Calculated properties

Task: estimate the phonons alone in r²SCAN, at 300 K result for Ag2In in C2/c.
Answer: electron λ_mfp (300 K, r2SCAN, any SOC correction applied) 15.4 nm and phonon contribution to the electrical resistivity at 300 K at the r2SCAN level, with any spin-orbit coupling (SOC) correction included 7.21 μΩ-cm

Experiment gives Ca3Ti2O7 (Cmc21) a band gap of 3.94 eV (single crystal, 300 K, optical absorption).
Task: estimate the DD-RSH-CAM result for Ca3Ti2O7 in Cmc21.
Answer: computed bandgap 5.3 eV

Q: What does r2SCAN give for the (11-24) surface of PaZnGa in P63/mmc, #194?
A: The surface energy σ is 1.5 J/m2.

Task: estimate the Boltzmann equation in r²SCAN, with Cl's mass set to 111.2 result for Ca2NCl in R-3m, #166 (temperature: 300, grain: 20, mass of: Cl, mass: 111.2).
Answer: Tr(κ_ph)/3 at T = 300 K from the phonon Boltzmann equation at the r2SCAN level, with one atomic species assigned a different mass 5.27 W m⁻¹ K⁻¹, r2SCAN Boltzmann-transport lattice thermal conductivity κ_l along the best-conducting direction at 300 K after mass substitution on one element 6.08 W m⁻¹ K⁻¹, lowest directional κ_L at 300 K (r2SCAN, phonon BTE, mass of one element altered) 3.65 W m⁻¹ K⁻¹, ratio of maximum to minimum directional lattice thermal conductivity at 300 K from the Boltzmann transport equation with r2SCAN and an altered atomic mass for one element 1.67, isotopically pure average lattice thermal conductivity at 300 K (r2SCAN, BTE, one element's mass changed) 5.37 W m⁻¹ K⁻¹ and average frequency-normalised phonon broadening at 300 K from Boltzmann transport in r2SCAN with a modified mass for one element 2.40 %

As measured, BaBiO3 (C2/m) has a volume of 16.51 Å³/atom (diffraction).
Task: estimate the r²SCAN+rVV10 result for monoclinic BaBiO3 in C2/m.
Answer: mean atomic volume 16 A^3/atom

Q: What does Boltzmann equation in r²SCAN+U give for YMn2O5 in Pbam (temperature: 100)?
A: The average phonon linewidth-to-frequency ratio at 100 K from the Boltzmann transport equation with r2SCAN+U is 0.20 % and the relative contribution of phonon coherences to the lattice thermal conductivity at 100 K (BTE, r2SCAN+U) is 0.20 %.

Task: estimate the r²SCAN+rVV10 result for Zn4TeSe3 in P-43m.
Answer: maximum acousto-optical figure of merit n⁶p²/(ρv³) for longitudinal sound waves 6.73 10⁻¹⁵ s³/kg, highest value of the Brillouin figure n⁷p²/(ρv) 18.1 10⁻⁹ m² s/kg, orientation-averaged dn/dp -3.18 10⁻³ per GPa and highest photoelastic stress coefficient 23.6 per TPa

Task: estimate the a fit to the RPA's screening (on r²SCAN's bands) result for CdGaSbS in R3m, #160.
Answer: screening wave vector 1.18 Å⁻¹

Q: What does r2SCAN give for Sr4Al6O12S in I-43m?
A: The B_0 is 89 GPa.

Q: What does r2SCAN give for zavaritskite (BiOF)?
A: The computed Kane energy at the minimum direct band gap is 0.00 eV.

Task: estimate the r²SCAN, of the electrons alone, at long wavelengths result for SrAu2SiSe4 in C2221.
Answer: Δn 0.446 and refractive index n 2.749

Task: estimate the r²SCAN+rVV10 result for HoNi2Ge2 in I4/mmm.
Answer: mass density 9.14 g/cm^3, decomposition energy (negative if stable) -42 meV atom⁻¹ and density of states at the Fermi level 0.60 per eV per atom

Task: estimate the r2SCAN result for HgZn2Te3 in Cc, #9.
Answer: phonon thermal conductivity κ_ph in the direction where it is highest, from the Boltzmann equation with r2SCAN at 300 K 1.92 W m⁻¹ K⁻¹

Q: What does r²SCAN+U, with HSE06's ε∞ give for RbCr3O8 in C2/m, #12?
A: The highest Γ-point phonon frequency including LO–TO splitting is 1039 cm-1 and the birefringence Δn at zero frequency is 0.675.

Q: What does r2SCAN give for the (111) surface of Ba2PaO4 in Pbam, #55?
A: The surface energy σ is 0.6 J/m2.

Task: estimate the r2SCAN result for HfRuSi in P-62m.
Answer: mass density 10.98 g/cm^3, cohesive energy (E_coh) 6.76 eV/atom and density of states at the Fermi level 0.385 per eV per atom

Task: estimate the time-dependent r²SCAN result for AlTiN2 in P4/mmm, #123.
Answer: main EELS peak energy (TDDFT) 25.0 eV

Task: estimate the G₀W₀@r²SCAN (with r²SCAN's spin-orbit coupling added) result for ScInTe3 in R3m, #160.
Answer: computed E_g^dir (G0W0+SOC) 1.28 eV and computed direct QP gap minus fundamental QP gap (G_0W_0, SOC included) 0.00 eV

Task: estimate the r²SCAN+rVV10 result for ZnSb2 in I4122, #98.
Answer: B_0 42 GPa

Task: estimate the r²SCAN+rVV10 result for NbMo5 in Cmmm.
Answer: total magnetic moment per atom 0.0 μ_B/atom

Task: estimate the r²SCAN+rVV10 result for the (20-1) surface of Sr2InGe in P21/m.
Answer: surface energy σ 0.7 J/m2

Task: estimate the r2SCAN result for ScRu4Ga3 in Pmmm, #47.
Answer: mass density 9.66 g/cm^3, decomposition energy (negative if stable) 25 meV atom⁻¹, cohesive energy (E_coh) 5.15 eV/atom and density of states at the Fermi level 0.61 per eV per atom

Task: estimate the HSE06 result for Ba3SrTa2O9 in P63/m, #176.
Answer: computed direct band gap 5.74 eV

As measured, HfSnS3 (Pnma) has a density of 5.578 g/cm³ (orthorhombic, calculated from X-ray cell).
Q: What does HSE06+D3 give for HfSnS3 in Pnma, #62?
A: The computed direct band gap is 1.42 eV, the mass density is 5.82 g/cm^3 and the decomposition energy (negative if stable) is -6 meV atom⁻¹.